Simulation summary

Compound & Symmetry & Case & Theory & Remark & Result & expt. \\
\hline
Cr8WNb3 & P3m1, #156 & - & r2SCAN & - & a-axis lattice constant 4.855 Å; lattice parameter c 7.977 Å & - \\
TiMo2Al2 & P4/mbm & - & r2SCAN & - & a-axis lattice constant 6.754 Å; lattice parameter c 3.390 Å & - \\
HfSc3C2Sb2 & P3m1, #156 & - & r2SCAN & - & a-axis lattice constant 3.419 Å; lattice parameter c 14.07 Å; density ρ 6.772 g/cm^3; mean nearest-neighbor separation 2.483 Å; smallest interatomic separation 2.283 Å & - \\
K3Ir2O6 & R-3 & Na substituting for K, 1 in 12 & r2SCAN & - & a-axis lattice constant 10.74 Å; lattice parameter c 10.59 Å; doped-site bond distance d_avg, averaged over the 6 nearest neighbours 2.617 Å; relative change in volume per atom -1.355 % & - \\
Hf3TiO8 & P-43m & F substituting for O (3-fold site), 1 in 16 & r2SCAN & - & a-axis lattice constant 5.039 Å; doped-site bond distance d_avg, averaged over the 3 nearest neighbours 2.161 Å; relative change in volume per atom 0.578 % & - \\
MoWS4 & R3m, #160 & - & r²SCAN+D3(BJ) & - & a-axis lattice constant 3.170 Å; lattice parameter c 74.04 Å & - \\
cubic SrTiO3 & Pm-3m & Ge substituting for Ti, 1 in 8 & r2SCAN & - & a-axis lattice constant 3.894 Å; doped-site bond distance d_avg, averaged over the 6 nearest neighbours 1.911 Å; relative change in volume per atom -0.995 % & - \\
Tl2GeSe3 & P-1, #2 & substitutional vanadium on the germanium site, 1 out of 6 & r2SCAN & - & a-axis lattice constant 6.995 Å; length of lattice vector b 7.115 Å; lattice parameter c 8.794 Å; doped-site bond distance d_avg, averaged over the 4 nearest neighbours 2.339 Å; relative change in volume per atom 0.160 % & - \\
BiZn2ScO6 & R3, #146 & substitutional copper on the zinc site (Cu_Zn) (site 2 of 2), 1 out of 8 & r2SCAN & - & a-axis lattice constant 5.316 Å; lattice parameter c 14.27 Å; doped-site bond distance d_avg, averaged over the 3 nearest neighbours 2.035 Å; relative change in volume per atom -0.170 % & - \\
TaBiSn2O6 & R3, #146 & - & r²SCAN+rVV10 & - & a-axis lattice constant 5.546 Å; lattice parameter c 19.88 Å & - \\
PtCo5MoTa & Amm2, #38 & - & PBEsol & - & a-axis lattice constant 4.137 Å; length of lattice vector b 5.254 Å; lattice parameter c 8.866 Å & - \\
Rb2Sb2Al2O7 & P-3m1, #164 & substitutional hydrogen on the oxygen site (H_O) (5-fold site), 1 out of 14 & HSE06 & - & a-axis lattice constant 5.716 Å; lattice parameter c 8.386 Å; doped-site bond distance d_avg, averaged over the 2 nearest neighbours 2.178 Å; relative change in volume per atom -0.795 % & - \\
ZnAuFe & P4/nmm, #129 & - & r2SCAN & - & a-axis lattice constant 3.056 Å; lattice parameter c 9.264 Å; density ρ 12.22 g/cm^3; mean nearest-neighbor separation 2.575 Å; smallest interatomic separation 2.443 Å & - \\
W2BiAgO8 & C2/m, #12 & - & PBEsol & - & a-axis lattice constant 10.21 Å; length of lattice vector b 11.11 Å; lattice parameter c 7.237 Å & - \\
Rh3Mn2Si & Cmmm, #65 & - & PBEsol & - & a-axis lattice constant 4.191 Å; length of lattice vector b 12.61 Å; lattice parameter c 5.978 Å; density ρ 9.394 g/cm^3; mean nearest-neighbor separation 2.533 Å; smallest interatomic separation 2.490 Å & - \\
ZnTi2N MAX phase & - & substitutional bismuth on the zinc site (Bi_Zn), 1 out of 8 & r2SCAN & - & a-axis lattice constant 3.016 Å; lattice parameter c 13.42 Å; doped-site bond distance d_avg, averaged over the 12 nearest neighbours 2.950 Å; relative change in volume per atom 1.642 % & - \\
Ca2Au2PSb & P3m1 & - & r2SCAN & - & a-axis lattice constant 4.475 Å; lattice parameter c 8.051 Å & - \\
YMn2Pd9 & P4/mmm & - & r2SCAN & not the ground state & a-axis lattice constant 3.988 Å; lattice parameter c 11.80 Å & - \\
Ta2AlLaO8 & Cm, #8 & substitutional fluorine on the oxygen site (F_O) (site 4 of 8), 6.25% F-doped & r2SCAN & - & a-axis lattice constant 15.04 Å; length of lattice vector b 3.885 Å; lattice parameter c 5.649 Å; average distance from the dopant site to its nearest neighbor 1.964 Å; relative change in volume per atom 0.297 % & - \\
SnCu2Sc2 & P4/mbm, #127 & - & r2SCAN & - & a-axis lattice constant 7.130 Å; lattice parameter c 3.506 Å; density ρ 6.255 g/cm^3; mean nearest-neighbor separation 2.651 Å; smallest interatomic separation 2.485 Å & - \\
Sn3TiS8 & R-3m, #166 & - & r2SCAN & - & a-axis lattice constant 7.374 Å; lattice parameter c 17.48 Å & - \\
Cu2La2O5 & Pbam, #55 & - & r2SCAN & - & a-axis lattice constant 5.438 Å; length of lattice vector b 10.50 Å; lattice parameter c 3.894 Å; density ρ 7.242 g/cm^3; mean nearest-neighbor separation 2.034 Å; smallest interatomic separation 1.897 Å & a = 5.549, b = 10.477, c = 3.88 Å (diffraction, on the paper's own axes) \\
VZr2Hf2N5 & R-3m, #166 & - & r2SCAN & not the ground state; doubtful & a-axis lattice constant 3.184 Å; lattice parameter c 38.41 Å & - \\
Pd12Zr3Sc & P4/mmm, #123 & substitutional indium on the palladium site (In_Pd) (site 4 of 5), 1 out of 24 & r2SCAN & - & a-axis lattice constant 4.010 Å; lattice parameter c 16.06 Å; doped-site bond distance d_avg, averaged over the 12 nearest neighbours 2.885 Å; relative change in volume per atom 1.574 % & - \\